DFT results

CdHg2Se2Te (Imm2, no. 44) by PET-OMat-S (machine-learned potential) (remark: without LO-TO splitting) => ω_max(Γ) 164 1/cm
HfAuCu4 (F-43m, no. 216), pressure: 2 GPa by HSE06 hybrid DFT (remark: without LO-TO splitting) => ω_max(Γ) 334 1/cm
Ag2UO4 (I4/mmm, no. 139) by r2SCAN+D3(BJ) (remark: without LO-TO splitting) => ω_max(Γ) 725 1/cm
FeIn (P4/mmm, no. 123) by r2SCAN meta-GGA (remark: doubtful: it relaxed to a cell whose proportions differ from the given one's by over 8%; without LO-TO splitting) => ω_max(Γ) 199 1/cm
La3BiS3 (C2/m, no. 12) by r2SCAN meta-GGA (remark: without LO-TO splitting) => ω_max(Γ) 309 1/cm
In2Ga2PAs3 (P3m1, no. 156), pressure: 4 GPa by PET-MAD-S 1.6 (machine-learned potential) (remark: without LO-TO splitting) => ω_max(Γ) 346 1/cm
CdCo2P2 (I4/mmm, no. 139), (100) plane strained biaxially by +1.5% by vdW-DF3-opt1 (remark: without LO-TO splitting) => ω_max(Γ) 440 1/cm
Ti2GaB6 (R-3m, no. 166) by DFT (PBEsol) (remark: without LO-TO splitting) => ω_max(Γ) 940 1/cm
CdHg3Se2Te2 (Cmm2) by GAM (remark: without LO-TO splitting) => ω_max(Γ) 140 1/cm
BeCdGe2As4 (I-4, no. 82) by DFT-LDA (remark: without LO-TO splitting) => ω_max(Γ) 497 1/cm
InGa2Sb3 (Pmm2) by PET-MAD-S 1.6 (machine-learned potential) (remark: without LO-TO splitting) => ω_max(Γ) 215 1/cm
coloradoite (HgTe) by HSE06 hybrid DFT (remark: without LO-TO splitting) => ω_max(Γ) 104 1/cm; vs experiment: HgTe (zinc blende, F-43m): highest zone-centre phonon 116 cm⁻¹ (film, 1.5 K, resonant Raman scattering)
SrTe (P6_3/mmc, no. 194) by PET-MAD-S 1.6 (machine-learned potential) (remark: without LO-TO splitting) => ω_max(Γ) 167 1/cm
Ba2RhPd (R3m, no. 160) by DFT (PBEsol) (remark: without LO-TO splitting) => ω_max(Γ) 219 1/cm
PtAl5 (P-3m1, no. 164) by PET-OMat-S (machine-learned potential) (remark: without LO-TO splitting) => ω_max(Γ) 350 1/cm
ZrTi3Si4 (Cm), +2% uniaxial strain along [100], other dimensions held by r2SCAN meta-GGA (remark: without LO-TO splitting) => ω_max(Γ) 457 1/cm
In3B2P4Sb (R3m, no. 160) by PET-OMat-S (machine-learned potential) (remark: without LO-TO splitting) => ω_max(Γ) 728 1/cm
monoclinic Cu2SiS3, [010], [100] shear strain component = +1.8% by r2SCAN meta-GGA (remark: without LO-TO splitting) => ω_max(Γ) 555 1/cm
Mg4HgZnTe6 (P3m1, no. 156) by r2SCAN meta-GGA (remark: without LO-TO splitting) => ω_max(Γ) 280 1/cm
Ca2ZrTiO6 (C2/m) by r2SCAN+D3(BJ)-ATM (remark: without LO-TO splitting) => ω_max(Γ) 816 1/cm
MgMn4Sn (F-43m) by DFT (PBEsol) (remark: without LO-TO splitting) => ω_max(Γ) 334 1/cm
Al7As5Sb2 (R3m, no. 160) by HSE06 hybrid DFT (remark: without LO-TO splitting) => ω_max(Γ) 388 1/cm
Ag8CuNi (Cmmm, no. 65), (001) plane strained biaxially by +1.5% by r2SCAN meta-GGA (remark: without LO-TO splitting) => ω_max(Γ) 197 1/cm
BaSr2MgTe4 (Cmmm) by r2SCAN meta-GGA (remark: without LO-TO splitting) => ω_max(Γ) 177 1/cm